First-principles data

crystal & space group & system & theory & mean atomic volume [A^3/atom] & lab value \\
\hline
Si2GeSn & P-4m2 & +0.75% biaxial strain in the (001) plane & GGA-PBE & 25.1 & - \\
Ga2Al2SnO8 & C2/m & +1% biaxial strain in the (100) plane & GGA-PBEsol & 11.3 & - \\
RbLiF2 & C2/c & +2% uniaxial strain along [100] & GGA-PBEsol & 15.7 & unstrained RbLiF2 (C2/c): volume = 15.92 Å³/atom (diffraction) \\
zinc-blende mercury selenide & - & - & PBE+D3 & 29.4 & volume = 27.98 Å³/atom (diffraction) \\
Ti3Zn & Pmm2 & -0.75% biaxial strain in the (001) plane & PET-OMat-S (machine-learned potential) & 16.3 & - \\
Ba3Mg2Bi3 & P-4m2 & at 1.5 GPa & GGA-PBE & 37.5 & - \\
Fe₄B₃ & C2/c & - & GGA-PBEsol & 8.2 & - \\
Ba₂SnTiO₆ & P4/mmm & at 4 GPa & rigid-ion Morse (force field) & 13.1 & - \\
Sn₂HfS₆ & P3̄m1 & - & r2SCAN+D3(BJ) & 22.7 & - \\
W₃MoS₈ & Imm2 & -3% uniaxial strain along [100] & GFN1-xTB (tight binding) & 16.8 & - \\
TaVN₂ & P6̄ & +1.5% uniaxial strain along [0001] & rev-vdW-DF2 & 10.4 & - \\
demicheleite-(Br) (BiSBr) & Pnma & +3% biaxial strain in the (100) plane & PET-OMat-S+D3(BJ) (machine-learned potential) & 27.8 & unstrained BiSBr (Pnma): volume = 26.00 Å³/atom (diffraction) \\